chalcopyrite AgAlS2 (I-42d) by r²SCAN -> static dielectric constant κ 7.6
ordered CuAl0.5Ga0.5O2 (P-6m2, No. 187), 2/2 superlattice by PBEsol -> static dielectric constant κ 10.0
LaY3O6 (lanthanum yttrium oxide) (R3, No. 146) by r²SCAN+D3(BJ)-ATM -> static dielectric constant κ 16.9
Rb2SBr6 (Fm-3m, No. 225) by PBEsol -> static dielectric constant κ 10.0
Bi2SiO5 (Cmc21), -1% biaxial strain in the (100) plane by r²SCAN -> static dielectric constant κ 34.9; vs measured: unstrained Bi2SiO5 (orthorhombic, Cmc21): static permittivity 30
BaCdOSe (P63mc, No. 186), +0.75% isotropic strain within the (0001) plane by r²SCAN -> static dielectric constant κ 11.3
hexagonal InGaO3 (P63/mmc, No. 194), [0001], [11-20] shear strain component = +1.5% by r²SCAN+D4 -> static dielectric constant κ 11.6
alpha-quartz GeO2 (P3121), -1.5% biaxial strain in the (0001) plane by PBEsol -> static dielectric constant κ 6.5; vs measured: unstrained GeO2 (P42/mnm): static permittivity 14.5 (single crystal, in the basal plane, infrared reflectance)